monoclinic FeCrNa₆Si₂C₂O₁₄ in Pm, monoclinic, [010], [100] shear strain component = +0.75%
functional: HSE06
remark: not the ground state
magnetization M: 0.31 μB/atom

tetragonal VTiO₄ in I4₁md, tetragonal
functional: PBEsol
magnetization M: 0.17 μB/atom

orthorhombic HgFe₅ in Cmmm, orthorhombic
functional: PBEsol
magnetization M: 2.06 μB/atom

Fe2Pt3Ni2 in C2/m
functional: PBEsol
magnetization M: 1.15 μB/atom

Ta2TiVO8 in Cmmm
functional: r2SCAN
magnetization M: 0.25 μB/atom

trigonal Mn₅S₆ in P3̄1c, trigonal
functional: HSE06
remark: not the ground state
magnetization M: 1.70 μB/atom

cubic Fe₂Hf in Fd3̄m, cubic
functional: PBEsol+SOC
magnetization M: 1.00 μB/atom
measured: net moment = 1.12 μB/atom (at 4.2 K)

Ir2Co3PtAl2 in Pmmm, -0.5% biaxial strain in the (001) plane
functional: r2SCAN
magnetization M: 0.82 μB/atom

tetragonal MnNaAsO₄ in I4̄, tetragonal, ferromagnetic alignment
functional: r2SCAN
magnetization M: 0.71 μB/atom

tetragonal SnScGd in I4/mmm, tetragonal
functional: rMS-RPBEl
magnetization M: 2.65 μB/atom

TaMnAl2 in P4/mmm
functional: PBEsol
magnetization M: 0.50 μB/atom

monoclinic Ni₇Co₂Fe₃ in C2, monoclinic, biaxially strained by -1% in the (001) plane
functional: mBEEF
magnetization M: 1.45 μB/atom

monoclinic Pd₄Ni₃Fe₂ in C2/m, monoclinic
functional: r2SCAN
magnetization M: 1.12 μB/atom

monoclinic VMgI₄ in P2/m, monoclinic
functional: PBEsol
magnetization M: 0.50 μB/atom

NiTiO3 in Pnma
functional: r2SCAN
magnetization M: 0.40 μB/atom
measured: NiTiO3 (R-3): saturation moment per atom = 0.446 μB (in a saturating field, 1.5 K, pulsed-field magnetisation)

monoclinic CrPdS₄ in P2/m, monoclinic
functional: HSE06
magnetization M: 0.42 μB/atom